At the r2SCAN+rVV10 level, C6H16Ag2Cl4N2 (P2_1/c) shows a number of electrons in occupied 4d states per Ag atom of 9.9, an occupied Ag 4d band center relative to the valence band maximum of -1.90 eV, a number of electrons in occupied 2p states per C atom of 2.9, an occupied C 2p band center relative to the valence band maximum of -5.50 eV, a number of electrons in occupied 2p states per N atom of 3.5 and an occupied N 2p band center relative to the valence band maximum of -8.09 eV.
At the r2SCAN shifted to the HSE06 gap level, KLiPdF5 (C2/c) shows a theoretical absorption threshold measured from the band-gap energy of 0.09 eV, a direct absorption onset at α = 10 μm⁻¹ of 2.89 eV, a direct absorption coefficient at 589 nm of 0.00 per μm and an ideal solar conversion efficiency of a 0.5 micron thick PV cell without phonon-assisted absorption of 9.2 %.
According to r2SCAN+U, lanthanum chromium titanium oxide (La3CrTi3O12) (P1) has a hole mass 2° off the (010) normal of 5.6 mₑ and a hole effective mass at 2° from the a axis of 10 mₑ.
According to r2SCAN meta-GGA, ScHf2Fe4Si4 (C2/m) has a number of electrons in occupied 3d states per Sc atom of 1.9, a Sc 3d-band center vs. EF (occupied states) of -2.25 eV, a number of electrons in occupied 5d states per Hf atom of 3.2, a Hf 5d-band center vs. EF (occupied states) of -2.92 eV, a number of electrons in occupied 3d states per Fe atom of 6.9 and a Fe 3d-band center vs. EF (occupied states) of -2.49 eV.
According to r2SCAN meta-GGA, barium iridium oxide (Ba3IrO7) (P4/mbm) has a Fermi-level DOS projected onto Ba 5d orbitals (per eV per Ba atom) of 0.053, a Fermi-level DOS projected onto Ir 5d orbitals (per eV per Ir atom) of 0.97 and a Fermi-level DOS projected onto O 2p orbitals (per eV per O atom) of 0.41.
At the r2SCAN+U level, sodium strontium chromium fluoride (NaSr2CrF8) (P2_1/c) shows an atomic volume of 13.8 Å^3/atom. Experiment gives NaSr2CrF8 (P21/c) a volume of 13.91 Å³/atom (diffraction).
At the r2SCAN+rVV10 shifted to the HSE06 gap level, Na3Pr2SmSe6 (C2/m) (remark: 4f levels left out) shows a theoretical absorption threshold measured from the band-gap energy of 0.74 eV, a direct absorption onset at α = 10 μm⁻¹ of 3.33 eV, a direct absorption coefficient at 589 nm of 0.00 per μm and an ideal solar conversion efficiency of a 0.5 micron thick PV cell without phonon-assisted absorption of 1.9 %.
At the r2SCAN+rVV10 level, cesium erbium selenide (CsEr3Se5) (Pnma) shows a heat of formation of -2.15 eV/atom.
At the r2SCAN+rVV10 level, F3OSb (P-1) shows a second-order elastic constant C44 of 7.7 GPa, a second-order elastic constant C55 of 19.4 GPa, a second-order elastic constant C66 of 10.1 GPa, a second-order elastic constant C14 of 0.2 GPa, a second-order elastic constant C15 of -5.8 GPa and a second-order elastic constant C16 of -2.7 GPa.
At the r2SCAN+rVV10 level, Ca6NSeSn2 (Fm-3m) shows a number of electrons in occupied 4p states per Se atom of 5.4 and a Se 4p-band center vs. EF (occupied states) of -3.63 eV.
At the r2SCAN meta-GGA level, the Sr-Ca-Ni-In compound SrCaNi2In4 (Amm2) shows an average Bader volume of Sr of 19.1 Å^3, an average Bader volume of Ca of 15.0 Å^3, an average Bader volume of Ni of 19.0 Å^3 and an average Bader volume of In of 26.6 Å^3.
At the r2SCAN meta-GGA level, AgAu2Zn8 (Immm) shows a shear modulus G of 26.8 GPa, a Young's modulus of 74.0 GPa, a Poisson ratio of 0.38, a volumetric mass density of 9.95 g/cm3, a modulus of hydrostatic compression of 96.0 GPa and a universal elastic anisotropy index of 3.4.
According to r2SCAN+U, manganese iron tin oxide (Mn2FeSnO6) (P1) has a second-order elastic constant C44 of 75.6 GPa, a second-order elastic constant C55 of 69.8 GPa, a second-order elastic constant C66 of 75.2 GPa, a second-order elastic constant C14 of -16.5 GPa, a second-order elastic constant C15 of 0.5 GPa and a second-order elastic constant C16 of -18.0 GPa.
At the r2SCAN meta-GGA level, cesium thallium aluminum fluoride (Cs2TlAl3F12) (R-3m) shows a shortest Al–F distance of 1.75 Å, a shortest Tl–F distance of 2.71 Å and a shortest Cs–F distance of 3.01 Å.
At the r2SCAN meta-GGA level, F4O2Rb2Re (Cmc2_1) shows an atomic volume of 16.8 Å^3/atom.
At the r2SCAN + spin-orbit coupling level, BrHHgSe (Cm) shows a spin-orbit-induced spin splitting in the valence band of 0.00 meV, an α (VB spin splitting) of 0.20 eV Å, a CB spin splitting of 0.00 meV and a coefficient α of the linear-in-k spin splitting in the conduction band of 0.28 eV Å.
According to r2SCAN meta-GGA, the Ti-Fe-Ru-Rh compound TiFeRuRh (F-43m) has an Im ε_inter at ħω = 3 eV of 27 and an Im ε_inter at ħω = 5 eV of 9.7.
At the r2SCAN+U+rVV10 shifted to the HSE06 gap level, potassium manganese chloride (KMn2Cl6) (C2/m) shows a theoretical absorption threshold measured from the band-gap energy of 0.09 eV, a direct absorption onset at α = 10 μm⁻¹ of 0.71 eV, a direct absorption coefficient at 589 nm of 11 per μm and an ideal solar conversion efficiency of a 0.5 micron thick PV cell without phonon-assisted absorption of 13.8 %.
At the r2SCAN meta-GGA level, magnesium zirconium selenide (MgZr2Se4) (P2/m) shows an Im ε_inter at ħω = 0.5 eV of 14, an Im ε_inter at ħω = 0.75 eV of 5.7, an Im ε_inter at ħω = 1 eV of 3.0, an Im ε_inter at ħω = 1.25 eV of 1.8, an Im ε_inter at ħω = 1.5 eV of 1.1 and an Im ε_inter at ħω = 2 eV of 3.0.
At the r2SCAN meta-GGA level, the Ti-Nb-Mn-Ru compound TiNbMnRu (P4mm) shows an Im ε_inter at ħω = 3 eV of 28 and an Im ε_inter at ħω = 5 eV of 16.
According to r2SCAN meta-GGA, V6CrMn (Amm2) has a second-order elastic constant C11 of 197 GPa, a second-order elastic constant C12 of 54.8 GPa, a second-order elastic constant C13 of 104 GPa, a second-order elastic constant C22 of 209 GPa, a second-order elastic constant C23 of 14.2 GPa and a second-order elastic constant C33 of 153 GPa.
According to r2SCAN+rVV10 shifted to the HSE06 gap, lithium protactinium bromide (Li2PaBr6) (P-31c) has an ordinary refractive index at 589 nm of 1.86 and a refractive index for 589 nm light polarised parallel to the c-axis of 1.82.
According to r2SCAN meta-GGA, strontium ruthenium oxide (Sr2Ru3O10) (P-1) has an effective mass of electrons at an angle of 39° to the normal of the (100) plane of 2.1 mₑ, an electron effective mass at 23° from the normal to the ac plane of 9.0 mₑ and a me* at 45° from a of 17 mₑ.
At the r2SCAN+rVV10 level, barium aluminum arsenide (Ba3Al2As4) (Pnma) shows an atomic volume of 29.0 Å^3/atom.